Relaxed structures from a DFT study of C on Ti's site in TiO2 (I41/amd)

They can include metastable forms and reference structures, such as a clean host or a free molecule. Learned potentials proposed many of the starting structures, and made any amorphous part.

A periodic cell (CO48Ti23, charge +2), relaxed in r2SCAN with forces of up to 0.27 eV/Å left:
72
Lattice="0 0 9.58 -7.5551 7.5551 0 -9.4438 -1.8888 4.79" pbc="T T T"
Ti -3.786 2.819 1.169
Ti -7.58 6.336 1.291
O -9.418 6.726 1.616
O -5.706 2.78 1.651
O -7.58 2.804 3.245
O -3.818 2.805 3.24
O -7.587 6.447 3.245
O -11.322 6.57 3.186
Ti -5.666 -0.983 3.594
Ti -9.491 2.765 3.61
Ti -5.712 2.825 3.611
Ti -9.465 6.641 3.602
O -9.48 0.841 3.846
O -1.791 0.96 3.94
O -5.679 0.919 3.995
O -13.187 4.716 4.014
O -5.664 4.708 4.001
O -9.486 4.599 4.126
O -9.459 -0.028 4.986
O -5.731 -0.946 5.587
O -13.34 2.829 5.584
O -5.658 2.833 5.597
O -9.479 6.619 5.583
O -9.311 2.58 5.781
Ti -5.56 0.936 5.933
Ti -1.858 1.054 5.923
Ti -13.243 4.713 5.985
Ti -5.661 4.69 5.997
Ti -9.466 4.847 6.016
O -3.782 0.961 6.324
O -11.468 0.95 6.396
O -7.613 1.207 6.394
O -11.342 4.664 6.396
O -7.57 4.694 6.427
O -15.173 4.8 6.397
C -8.805 1.707 6.553
O -9.328 1.311 7.685
O -5.672 0.84 7.928
O -1.914 0.854 7.898
O -13.247 4.725 7.967
O -9.445 4.709 8.005
O -5.691 4.776 7.985
Ti -11.436 0.98 8.207
Ti -3.738 0.913 8.39
Ti -7.557 4.642 8.38
Ti -15.115 4.684 8.375
Ti -11.344 4.687 8.382
Ti -7.429 0.875 8.469
O -7.671 -0.949 8.741
O -11.371 2.824 8.788
O -7.478 2.819 8.843
O -3.819 2.81 8.758
O -11.338 6.58 8.784
O -7.578 6.61 8.971
O -3.812 0.916 10.329
O -7.534 0.885 10.377
O -11.316 0.956 10.353
O -15.092 4.697 10.353
O -11.269 4.7 10.384
O -7.626 4.615 10.458
Ti -7.515 -1.037 10.785
Ti -11.359 2.826 10.789
Ti -11.321 6.594 10.758
Ti -7.542 2.716 10.856
O -9.44 -0.97 11.102
O -5.645 -0.959 11.164
O -13.23 2.826 11.193
O -9.459 2.733 11.278
O -7.546 -1.075 12.711
O -11.367 2.812 12.799
Ti -9.458 -1.107 13.044
Ti -13.238 2.813 13.19

A periodic cell (CO48Ti23, charge +4), relaxed in r2SCAN with forces of up to 0.17 eV/Å left:
72
Lattice="0 0 9.58 -7.5551 7.5551 0 -9.4438 -1.8888 4.79" pbc="T T T"
Ti -3.935 2.916 1.096
Ti -7.541 6.553 1.206
O -5.688 2.813 1.571
O -9.41 6.625 1.617
O -3.666 2.786 3.064
O -7.546 2.873 3.147
O -7.533 6.535 3.227
O -11.283 6.561 3.166
Ti -9.503 2.814 3.427
Ti -5.61 -0.938 3.573
Ti -5.717 2.831 3.585
Ti -9.418 6.614 3.57
O -9.442 1.083 3.939
O -1.816 0.931 3.978
O -5.571 0.954 3.988
O -5.574 4.712 3.98
O -13.238 4.75 3.962
O -9.425 4.592 4.195
O -13.446 2.887 5.524
O -5.48 -0.958 5.58
O -5.8 2.8 5.559
O -9.486 6.68 5.623
O -9.429 -0.679 5.818
Ti -5.515 0.92 5.941
O -10.657 2.674 5.867
Ti -5.71 4.683 5.941
Ti -1.814 1.037 6.005
Ti -13.298 4.732 5.953
Ti -9.408 4.951 6.04
O -11.339 1.685 6.343
O -11.294 4.351 6.316
O -7.652 0.621 6.366
O -3.739 1.026 6.369
O -7.605 4.658 6.396
O -15.117 4.897 6.406
C -8.846 0.18 6.553
O -9.387 0.665 7.655
O -5.671 1.025 7.928
O -13.179 4.748 7.92
O -5.723 4.801 7.933
O -1.86 1.026 7.964
O -9.473 4.913 7.999
Ti -11.35 0.934 8.38
Ti -3.696 0.972 8.393
Ti -11.34 4.712 8.436
Ti -15.086 4.751 8.403
Ti -7.575 4.834 8.387
Ti -7.418 1.012 8.476
O -7.515 -0.926 8.82
O -11.209 2.842 8.759
O -7.667 2.877 8.757
O -3.801 2.886 8.752
O -11.361 6.667 8.777
O -7.556 6.766 8.904
O -11.326 0.971 10.288
O -7.521 0.982 10.36
O -3.632 1.013 10.362
O -15.14 4.723 10.384
O -11.385 4.749 10.35
O -7.49 4.756 10.369
Ti -11.422 2.89 10.745
Ti -7.501 -0.984 10.78
Ti -7.587 2.849 10.752
Ti -11.306 6.688 10.755
O -13.275 2.78 11.117
O -9.461 2.871 11.132
O -5.631 -0.872 11.173
O -9.405 -0.843 11.222
O -11.391 2.903 12.676
O -7.519 -0.883 12.792
Ti -13.285 2.891 13.113
Ti -9.367 -0.718 13.168

A periodic cell (CO48Ti23, charge +3, atomic moments summing to 0.9 μB), relaxed in r2SCAN with forces of up to 0.26 eV/Å left:
72
Lattice="0 0 9.58 -7.5551 7.5551 0 -9.4438 -1.8888 4.79" pbc="T T T"
Ti -3.798 2.816 1.178
Ti -7.572 6.323 1.298
O -9.412 6.745 1.609
O -5.718 2.779 1.667
O -3.816 2.824 3.244
O -7.588 6.456 3.24
O -11.319 6.579 3.182
O -7.601 2.692 3.267
Ti -5.651 -0.981 3.597
Ti -5.708 2.817 3.62
Ti -9.491 2.893 3.6
Ti -9.461 6.678 3.593
O -9.491 0.766 3.871
O -1.794 0.979 3.943
O -5.649 0.915 4.005
O -13.175 4.713 4.006
O -5.703 4.696 4
O -9.48 4.648 4.104
O -9.484 0.048 4.988
O -5.734 -0.949 5.586
O -13.34 2.827 5.587
O -5.644 2.828 5.605
O -9.503 6.63 5.584
O -9.308 2.603 5.757
Ti -5.564 0.932 5.939
Ti -1.893 1.061 5.921
Ti -13.242 4.708 5.984
Ti -5.651 4.684 5.998
Ti -9.467 4.872 6.047
O -3.776 0.96 6.34
O -11.467 0.918 6.387
O -7.621 1.21 6.372
O -11.339 4.663 6.396
O -7.565 4.702 6.429
O -15.173 4.806 6.393
C -8.803 1.737 6.54
O -9.329 1.345 7.669
O -5.682 0.839 7.932
O -1.898 0.906 7.922
O -13.249 4.714 7.964
O -9.443 4.713 8.002
O -5.685 4.762 7.987
Ti -11.433 0.994 8.2
Ti -3.755 0.919 8.399
Ti -7.546 4.619 8.379
Ti -15.114 4.674 8.373
Ti -11.352 4.693 8.385
Ti -7.444 0.873 8.465
O -7.667 -0.957 8.747
O -11.371 2.827 8.797
O -7.473 2.804 8.849
O -3.836 2.806 8.769
O -11.327 6.585 8.78
O -7.575 6.588 8.956
O -3.836 0.916 10.334
O -7.588 0.875 10.376
O -11.26 0.958 10.36
O -15.055 4.686 10.35
O -11.281 4.707 10.386
O -7.605 4.606 10.462
Ti -7.484 -1.046 10.768
Ti -11.357 2.83 10.781
Ti -11.311 6.595 10.757
Ti -7.547 2.702 10.861
O -9.445 -1.087 11.08
O -5.648 -0.961 11.17
O -13.214 2.824 11.206
O -9.459 2.819 11.28
O -7.566 -1.026 12.726
O -11.341 2.729 12.83
Ti -9.459 -1.201 12.94
Ti -13.239 2.81 13.2

A periodic cell (CO96Ti47, charge +2), relaxed in r2SCAN with forces of up to 0.25 eV/Å left:
144
Lattice="0 -7.5551 9.58 0 7.5551 9.58 -11.3326 -7.5551 0" pbc="T T T"
O -3.714 -2.835 0.8
Ti -7.431 -4.705 1.139
O -5.645 -4.725 1.575
O -1.846 -0.818 1.591
O -7.549 -4.785 3.151
O -3.78 -4.72 3.178
O -0.006 -1.054 3.222
O -3.755 -0.927 3.18
Ti -9.453 -8.502 3.606
Ti -5.617 -4.729 3.616
Ti -5.651 -0.944 3.596
Ti -1.894 -0.911 3.613
Ti -9.299 -4.744 3.725
O -9.566 -6.587 4.001
O -5.67 -6.614 3.993
O -5.68 -2.839 3.993
O -1.902 -2.832 3.997
O -1.761 0.985 3.973
O -9.438 -8.496 5.583
O -9.422 -4.727 5.621
O -5.681 -4.723 5.568
O -1.898 -4.724 5.577
O -5.645 -0.95 5.582
O -1.896 -0.928 5.568
O -1.826 2.833 5.595
Ti -9.409 -10.398 5.996
Ti -9.447 -6.647 6.037
Ti -5.675 -6.626 5.981
Ti -9.417 -2.798 6.025
Ti -5.666 -2.828 5.99
Ti -1.917 -2.824 5.975
Ti -5.648 0.946 5.984
Ti -1.884 0.991 5.972
O -11.33 -10.411 6.433
O -11.331 -6.649 6.436
O -7.569 -6.607 6.399
O -3.8 -6.6 6.361
O -11.318 -2.834 6.43
O -7.551 -2.83 6.421
O -3.781 -2.841 6.388
O -3.759 0.971 6.391
O -1.909 -6.721 7.904
O -9.429 -10.4 7.981
O -9.456 -6.682 8.003
O -5.67 -6.618 7.966
O -9.447 -2.815 8.014
O -5.665 -2.848 7.978
O -1.893 -2.834 7.979
O -5.661 0.936 7.977
O -1.877 0.888 7.991
O -1.868 4.721 7.991
Ti -0.002 -2.906 8.339
Ti -7.537 -10.37 8.371
Ti -7.539 -6.613 8.392
Ti -3.775 -6.62 8.365
Ti -7.535 -2.833 8.41
Ti -3.776 -2.845 8.388
Ti -7.56 0.934 8.363
Ti -3.782 0.926 8.384
Ti -0.02 0.873 8.382
Ti -0.005 4.64 8.367
O -0.026 -4.817 8.617
O -7.537 -8.499 8.788
O -3.784 -8.514 8.784
O -11.325 -4.787 8.809
O -7.561 -4.723 8.798
O -3.754 -4.737 8.766
O -3.782 -0.951 8.784
O -7.526 -0.939 8.804
O -3.756 2.824 8.792
O -0.01 -1.09 8.908
O -0.001 6.604 8.948
O -0.009 -5.693 9.76
O -3.833 -6.624 10.343
O -7.496 -10.383 10.359
O -7.564 -6.62 10.375
O -7.614 -2.821 10.394
O -3.844 -2.837 10.358
O -3.756 0.93 10.373
O 0 0.866 10.409
O -7.629 0.974 10.371
O -0.01 4.612 10.426
O -11.184 -10.654 10.566
Ti -11.329 -8.489 10.847
Ti -7.53 -8.499 10.779
Ti -3.767 -8.486 10.765
Ti -11.315 -4.836 10.829
Ti -7.546 -4.723 10.781
Ti -3.778 -4.735 10.754
Ti -3.797 -0.961 10.77
Ti -7.577 -0.921 10.779
Ti -3.723 2.824 10.753
Ti -0.013 6.343 10.857
O -9.48 -12.009 11.183
O -9.434 -8.576 11.199
O -5.646 -8.515 11.186
O -9.456 -4.768 11.195
O -5.702 -4.723 11.21
O -2.016 -4.74 11.208
O -1.881 -1.048 11.178
O -5.694 -0.915 11.176
O -9.502 -0.838 11.181
O -1.875 2.786 11.191
C -10.671 -11.525 11.343
O -11.198 -11.914 12.472
O -11.324 -8.541 12.797
O -7.536 -8.487 12.763
O -7.582 -4.718 12.778
O -3.823 -4.74 12.834
O -3.794 -0.96 12.752
O -7.587 -0.922 12.764
O -0.005 2.808 12.784
Ti -1.989 -4.709 13.022
Ti -9.412 -8.514 13.182
Ti -9.443 -4.725 13.187
Ti -5.712 -4.722 13.182
Ti -5.677 -0.95 13.168
Ti -1.911 -0.979 13.172
Ti -1.895 2.833 13.197
O -1.913 0.929 13.543
O -9.361 -10.389 13.625
O -9.431 -6.62 13.564
O -5.677 -6.616 13.586
O -1.905 -2.857 13.571
O -9.441 -2.829 13.583
O -5.689 -2.829 13.577
O -1.9 -0.97 15.137
O -9.426 -8.502 15.171
O -9.431 -4.716 15.166
O -5.68 -4.72 15.169
O -5.666 -0.948 15.156
Ti -9.415 -6.609 15.541
Ti -1.925 0.922 15.515
Ti -1.889 -2.871 15.554
Ti -5.643 -2.84 15.563
O -0.003 0.928 15.868
O -7.537 -6.604 15.961
O -3.76 -2.855 15.977
O -7.543 -2.82 15.973
O -9.434 -6.694 17.501
O -5.649 -2.842 17.552
Ti -0.013 0.78 17.798
Ti -3.772 -2.835 17.968
O -7.541 -4.723 18.354

A periodic cell (CO48Ti23, charge +2), relaxed in r2SCAN with forces of up to 0.18 eV/Å left:
72
Lattice="0 0 9.58 -7.5551 7.5551 0 -9.4438 -1.8888 4.79" pbc="T T T"
Ti -3.795 2.869 1.171
Ti -7.524 6.529 1.244
O -5.708 2.819 1.62
O -9.43 6.667 1.612
O -7.595 2.917 3.153
O -3.831 2.868 3.246
O -11.31 6.582 3.171
O -7.555 6.608 3.219
Ti -9.514 3.005 3.465
Ti -5.643 -0.962 3.602
Ti -5.728 2.839 3.59
Ti -9.451 6.707 3.571
O -9.469 1.04 3.857
O -5.66 0.941 3.999
O -1.898 0.982 3.999
O -13.24 4.729 4
O -5.683 4.722 4.022
O -9.459 4.736 4.17
O -9.464 1.92 4.995
O -5.551 -0.957 5.588
O -5.811 2.798 5.593
O -13.323 2.858 5.555
O -9.426 6.749 5.633
O -9.32 -0.701 5.787
Ti -5.556 0.924 5.941
Ti -1.865 1.125 6.008
Ti -13.21 4.706 5.987
Ti -5.709 4.679 5.983
Ti -9.461 5.029 6.071
O -7.601 0.637 6.393
O -11.465 0.994 6.395
O -3.768 1.018 6.375
O -11.293 4.608 6.379
O -7.635 4.627 6.419
O -15.107 4.815 6.425
C -8.795 0.168 6.558
O -9.32 0.573 7.684
O -5.683 1.006 7.943
O -1.896 0.984 7.997
O -13.213 4.672 7.973
O -5.727 4.792 7.973
O -9.447 4.918 8.036
Ti -11.429 0.972 8.192
Ti -3.745 0.962 8.413
Ti -15.094 4.724 8.416
Ti -11.344 4.715 8.378
Ti -7.579 4.741 8.389
Ti -7.427 0.969 8.506
O -11.204 2.82 8.718
O -7.468 -0.957 8.848
O -7.659 2.847 8.766
O -3.804 2.862 8.768
O -11.388 6.635 8.764
O -7.557 6.745 8.916
O -11.321 0.999 10.348
O -11.384 4.732 10.331
O -7.547 0.951 10.391
O -3.815 0.951 10.353
O -15.204 4.711 10.414
O -7.521 4.741 10.391
Ti -11.377 2.853 10.727
Ti -11.334 6.625 10.746
Ti -7.522 -1.002 10.821
Ti -7.561 2.826 10.808
O -13.285 2.787 11.138
O -9.477 2.877 11.107
O -5.661 -0.95 11.194
O -9.43 -0.835 11.264
O -11.395 2.936 12.693
O -7.535 -0.945 12.806
Ti -13.262 2.849 13.147
Ti -9.42 -0.867 13.181

A periodic cell (CO48Ti23, charge +2), relaxed in HSE06 with forces of up to 0.32 eV/Å left:
72
Lattice="0 0 9.58 -7.5551 7.5551 0 -9.4438 -1.8888 4.79" pbc="T T T"
Ti -3.798 2.82 1.172
Ti -7.579 6.311 1.297
O -9.419 6.686 1.623
O -5.721 2.789 1.665
O -7.589 2.792 3.227
O -3.844 2.813 3.239
O -7.589 6.456 3.234
O -11.318 6.566 3.177
Ti -5.663 -0.985 3.593
Ti -9.495 2.765 3.6
Ti -5.73 2.83 3.616
Ti -9.466 6.647 3.595
O -9.485 0.835 3.821
O -1.818 0.956 3.945
O -5.667 0.921 4.007
O -13.19 4.717 4.027
O -5.675 4.709 4.015
O -9.485 4.579 4.152
O -9.463 -0.026 4.942
O -5.718 -0.943 5.575
O -13.329 2.835 5.572
O -5.659 2.837 5.587
O -9.478 6.618 5.563
O -9.298 2.569 5.79
Ti -5.534 0.94 5.924
Ti -1.85 1.06 5.918
Ti -13.242 4.714 5.988
Ti -5.657 4.692 5.997
Ti -9.465 4.865 6.023
O -3.78 0.97 6.333
O -11.514 0.956 6.43
O -7.609 1.213 6.411
O -11.34 4.685 6.41
O -7.568 4.718 6.441
O -15.175 4.772 6.41
C -8.795 1.699 6.564
O -9.319 1.302 7.679
O -5.663 0.853 7.919
O -1.916 0.85 7.88
O -13.248 4.711 7.956
O -9.44 4.713 7.999
O -5.688 4.756 7.976
Ti -11.478 0.984 8.214
Ti -3.726 0.911 8.397
Ti -7.552 4.637 8.373
Ti -15.114 4.683 8.372
Ti -11.343 4.685 8.383
Ti -7.401 0.877 8.47
O -7.635 -0.944 8.748
O -11.378 2.824 8.798
O -7.48 2.824 8.849
O -3.804 2.808 8.774
O -11.335 6.579 8.797
O -7.569 6.616 8.989
O -3.808 0.914 10.321
O -15.09 4.704 10.34
O -7.524 0.891 10.361
O -11.328 0.955 10.354
O -7.618 4.612 10.448
O -11.291 4.698 10.37
Ti -7.511 -1.036 10.784
Ti -11.367 2.825 10.788
Ti -11.325 6.589 10.759
Ti -7.544 2.714 10.854
O -9.436 -0.96 11.103
O -5.641 -0.959 11.178
O -13.233 2.827 11.206
O -9.464 2.75 11.286
O -7.541 -1.068 12.693
O -11.367 2.81 12.787
Ti -9.457 -1.107 13.036
Ti -13.236 2.812 13.197

A periodic cell (CO48Ti23, charge +2), relaxed in DD-RSH-CAM with forces of up to 0.38 eV/Å left:
72
Lattice="0 0 9.58 -7.5551 7.5551 0 -9.4438 -1.8888 4.79" pbc="T T T"
Ti -3.809 2.815 1.175
Ti -7.579 6.303 1.296
O -9.427 6.649 1.637
O -5.723 2.79 1.674
O -7.59 2.786 3.216
O -3.856 2.825 3.244
O -7.59 6.495 3.223
O -11.324 6.572 3.169
Ti -5.667 -0.986 3.592
Ti -9.492 2.776 3.589
Ti -5.733 2.831 3.624
Ti -9.472 6.657 3.595
O -9.484 0.842 3.78
O -5.669 0.922 4.022
O -1.842 0.958 3.958
O -13.204 4.718 4.032
O -5.695 4.711 4.031
O -9.483 4.571 4.168
O -9.458 0.002 4.906
O -5.717 -0.947 5.566
O -13.313 2.831 5.555
O -5.662 2.837 5.581
O -9.469 6.617 5.551
O -9.274 2.557 5.789
Ti -5.528 0.942 5.924
Ti -1.851 1.054 5.922
Ti -13.24 4.71 5.987
Ti -5.653 4.695 6.001
Ti -9.461 4.862 6.026
O -3.775 0.964 6.342
O -7.601 1.216 6.427
O -11.336 4.69 6.419
O -15.169 4.751 6.425
O -11.526 0.951 6.452
O -7.564 4.731 6.464
C -8.782 1.695 6.565
O -9.31 1.297 7.663
O -1.914 0.846 7.872
O -5.661 0.864 7.915
O -13.246 4.702 7.943
O -9.441 4.71 7.991
O -5.688 4.74 7.971
Ti -11.496 0.992 8.232
Ti -3.724 0.909 8.397
Ti -7.551 4.637 8.383
Ti -15.109 4.683 8.376
Ti -11.345 4.688 8.382
Ti -7.4 0.879 8.464
O -7.61 -0.949 8.76
O -11.374 2.823 8.805
O -3.801 2.806 8.792
O -11.336 6.579 8.805
O -7.487 2.822 8.854
O -7.567 6.63 9.005
O -3.801 0.909 10.312
O -15.087 4.704 10.334
O -7.524 0.894 10.351
O -11.33 0.953 10.351
O -7.607 4.604 10.44
O -11.309 4.695 10.353
Ti -7.511 -1.032 10.777
Ti -11.369 2.823 10.788
Ti -11.333 6.583 10.759
Ti -7.547 2.713 10.851
O -9.437 -0.969 11.103
O -5.64 -0.962 11.189
O -13.233 2.829 11.212
O -9.467 2.766 11.285
O -7.543 -1.062 12.679
O -11.368 2.812 12.772
Ti -9.452 -1.101 13.029
Ti -13.236 2.812 13.196

A periodic cell (CO48Ti23, charge +2), relaxed in HSE06 with forces of up to 0.15 eV/Å left:
72
Lattice="0 0 9.58 -7.5551 7.5551 0 -9.4438 -1.8888 4.79" pbc="T T T"
Ti -3.812 2.875 1.166
Ti -7.523 6.507 1.246
O -5.715 2.825 1.633
O -9.43 6.656 1.63
O -7.599 2.921 3.134
O -11.31 6.59 3.165
O -7.559 6.605 3.211
O -3.855 2.861 3.251
Ti -9.519 2.998 3.463
Ti -5.645 -0.963 3.604
Ti -5.745 2.85 3.605
Ti -9.454 6.716 3.568
O -9.469 1.03 3.809
O -5.663 0.942 4.016
O -1.904 0.982 4.007
O -13.239 4.733 4.008
O -5.684 4.722 4.04
O -9.465 4.722 4.193
O -9.47 1.885 4.93
O -13.302 2.865 5.547
O -5.566 -0.957 5.574
O -5.802 2.804 5.589
O -9.431 6.752 5.627
O -9.295 -0.688 5.792
Ti -5.537 0.924 5.93
Ti -1.867 1.132 6.011
Ti -13.21 4.711 5.989
Ti -5.694 4.689 5.985
Ti -9.462 5.055 6.076
O -7.593 0.642 6.408
O -11.506 0.994 6.428
O -3.77 1.013 6.377
O -11.298 4.652 6.396
O -7.626 4.672 6.432
O -15.11 4.784 6.437
C -8.781 0.173 6.563
O -9.306 0.582 7.673
O -5.678 0.994 7.939
O -1.901 0.989 7.985
O -13.213 4.686 7.964
O -5.726 4.787 7.969
O -9.446 4.881 8.026
Ti -11.476 0.971 8.197
Ti -3.736 0.96 8.425
Ti -15.094 4.73 8.412
Ti -11.346 4.713 8.382
Ti -7.577 4.723 8.378
Ti -7.409 0.969 8.496
O -11.247 2.82 8.732
O -7.632 2.844 8.768
O -3.806 2.865 8.784
O -11.368 6.637 8.784
O -7.471 -0.964 8.852
O -7.562 6.754 8.936
O -3.81 0.95 10.339
O -11.382 4.734 10.324
O -11.327 0.995 10.36
O -7.54 0.952 10.368
O -15.176 4.719 10.401
O -7.53 4.737 10.381
Ti -11.371 2.853 10.727
Ti -11.33 6.618 10.749
Ti -7.508 -1.006 10.813
Ti -7.558 2.819 10.809
O -9.48 2.874 11.112
O -5.657 -0.948 11.201
O -13.287 2.793 11.154
O -9.43 -0.858 11.271
O -11.398 2.94 12.68
O -7.529 -0.948 12.785
Ti -9.413 -0.88 13.158
Ti -13.26 2.854 13.151

A periodic cell (CO48Ti23, charge +3, net moment 1 μB), relaxed in DD-RSH-CAM with forces of up to 0.14 eV/Å left:
72
Lattice="0 0 9.58 -7.5551 7.5551 0 -9.4438 -1.8888 4.79" pbc="T T T"
Ti -3.935 2.781 1.065
Ti -7.554 6.341 1.259
O -5.685 2.784 1.603
O -9.436 6.547 1.656
O -7.523 2.805 3.146
O -3.729 2.874 3.099
O -7.56 6.503 3.212
O -11.319 6.557 3.17
Ti -9.451 2.684 3.53
Ti -5.654 -0.997 3.586
Ti -5.673 2.823 3.602
Ti -9.442 6.566 3.592
O -9.397 0.919 3.829
O -5.602 0.925 3.986
O -1.825 0.915 3.975
O -13.199 4.693 4.025
O -5.642 4.688 4.012
O -9.447 4.568 4.164
O -5.727 -0.962 5.546
O -13.187 2.781 5.546
O -5.647 2.811 5.537
O -9.437 6.597 5.572
O -10.585 -0.27 5.83
Ti -5.525 0.925 5.896
Ti -1.861 0.964 5.908
O -9.336 2.557 5.879
Ti -13.216 4.696 5.994
Ti -5.654 4.698 5.988
Ti -9.434 4.826 6.008
O -3.778 0.913 6.319
O -11.401 0.56 6.362
O -7.684 1.151 6.417
O -15.112 4.666 6.432
O -11.308 4.692 6.416
O -7.539 4.655 6.414
C -8.833 1.684 6.611
O -9.357 1.256 7.719
O -5.67 0.827 7.873
O -1.929 0.95 7.859
O -13.207 4.703 7.942
O -9.394 4.723 7.994
O -5.671 4.756 7.959
Ti -7.533 4.507 8.339
Ti -7.402 0.793 8.449
Ti -3.735 0.859 8.364
Ti -11.421 0.979 8.389
Ti -15.099 4.65 8.357
Ti -11.317 4.699 8.357
O -7.596 -0.988 8.766
O -11.322 2.815 8.789
O -7.474 2.772 8.779
O -3.849 2.789 8.764
O -11.289 6.565 8.785
O -7.55 7.024 9.188
O -11.35 0.93 10.283
O -7.515 0.893 10.327
O -3.844 0.88 10.282
O -7.556 4.63 10.305
O -15.104 4.685 10.349
O -11.321 4.687 10.348
Ti -7.483 -1.057 10.803
Ti -7.575 2.727 10.803
Ti -11.377 2.855 10.778
Ti -11.314 6.561 10.778
O -9.446 -0.956 11.149
O -5.639 -1.006 11.18
O -13.218 2.809 11.193
O -9.433 2.774 11.215
O -7.532 -0.974 12.685
O -11.336 2.787 12.73
Ti -9.473 -0.815 13.013
Ti -13.212 2.827 13.17
